With PET-OMAD-S+D3(BJ) (machine-learned potential), we obtain for PCl2 (P-1) (remark: without LO-TO splitting) a highest-frequency Γ mode without LO–TO splitting of 483 cm⁻¹.
With HISS, we obtain for C10H10Br2N2 (P-1) (at 3 GPa) a calculated direct band gap of 2.216 eV.
With PBEsol, we obtain for ZrMn6Ge6 (P6/mmm) (spins 120° order) a volume per atom of 13.5 Å³/atom. When ZrMn6Ge6 (P6/mmm) is measured, the volume is 14.27 Å³/atom (diffraction).
With r²SCAN, we obtain for Ta2NbMo3 (I4/mmm) (-2.25% biaxial strain in the (001) plane) an out-of-plane strain normal to (001) of 1.838 %.
With LDA, we obtain for potassium sodium strontium chloride (KNaSr$_2$Cl$_6$) (R3) (under biaxial strain of -2.4% in the (10$\bar{1}$0) plane, other dimensions fixed) a calculated E$_{gap}$ of 5.21 eV.
With HSE06, we obtain for CsRbMg$_2$Bi$_2$ intermetallic (P4mm) (remark: doubtful: it includes the strain energy of another functional's geometry) a formation energy of -0.57 eV/atom.
With r²SCAN+D3(BJ), we obtain for trigonal MoWAs2Br2 (No. 156) (+1% biaxial strain in the (0001) plane) a unit-cell edge length a of 3.312 Å, a c-axis lattice parameter of 13.12 Å, a mass per unit volume of 7.855 g/cc, an average nearest-neighbor distance of 2.570 Å, a smallest first-neighbour distance of molybdenum of 2.560 Å and a longest Mo bond length in the first coordination shell of 2.590 Å.
Calculations on C$_{18}$H$_{10}$F$_2$N$_2$Te$_4$ (P$\bar{1}$) with r²SCAN-L (remark: doubtful: it includes the strain energy of another functional's geometry) yield a formation energy of -0.06 eV/atom.
Calculations on TaRu5Al4 (P4/mmm) with PET-OMAD-S (machine-learned potential) yield a B$_0$ of 214 GPa.
Calculations on copper niobium antimonide (CuNb$_2$Sb$_3$) (P$\bar{4}$m2) with SOGGA yield a B$_0$ of 141 GPa.
With r²SCAN, we obtain for TaCo$_4$Cu intermetallic (F$\bar{4}$3m) an electronic DOS in a window of about ±0.2 eV centered on the Fermi energy of 0.988 states/eV per atom, a spin polarisation in the vicinity of the Fermi level of -60.15 % and a largest single-site spin moment (m$_{max}$) of 1.693 Bohr magnetons.
Calculations on lead iridium bismuth oxide (Pb$_2$IrBiO$_6$) (R$\bar{3}$) with MACE-MPA-0 (machine-learned potential) (remark: without LO-TO splitting) yield a highest-frequency Γ mode without LO–TO splitting of 557 cm⁻¹.